First-principles data

- CdAs₂ (space group I4₁22), uniaxial strain ∥ [110]: -0.8%: PET-OMat-S (machine-learned potential) volume 26.5 Å³/atom
- SbB3N4 (space group P-4m2): HSE06 volume 8.1 Å³/atom
- RuAlCl₆ (space group R3̄m): optPBE-vdW (remark: not the ground state) volume 30.1 Å³/atom
- Pd₃Sn₄ (space group C2/m): GGA-PBEsol volume 20.2 Å³/atom
- TiZr₄Zn₃ (space group P4/mmm): GGA-PBEsol volume 18.3 Å³/atom
- V₂Mn (space group I4/mmm), -0.5% (110) biaxial strain: MS-B86bl volume 12.1 Å³/atom
- GaAl₄BN₆ (space group Cm): r²SCAN volume 9.8 Å³/atom
- NbZrCu₂ (space group P4mm): HSE06 volume 16.3 Å³/atom
- MgCdHg₄Te₆ (space group P3m1), +1% (0001) biaxial strain: PET-OMat-S (machine-learned potential) volume 37.0 Å³/atom
- AuScS₂ (space group R3̄m): LDA volume 21.3 Å³/atom
- FeB-type TiSi (space group Pnma), +1% (001) biaxial strain: MACE-MPA-0 (machine-learned potential) volume 14.9 Å³/atom
- InNbO4 (space group P2/c), at 8 GPa: r2SCAN+D3(BJ) volume 11.5 Å³/atom [measured: InNbO4 (P2/c) at ambient pressure: volume = 11.96 Å³/atom (diffraction)]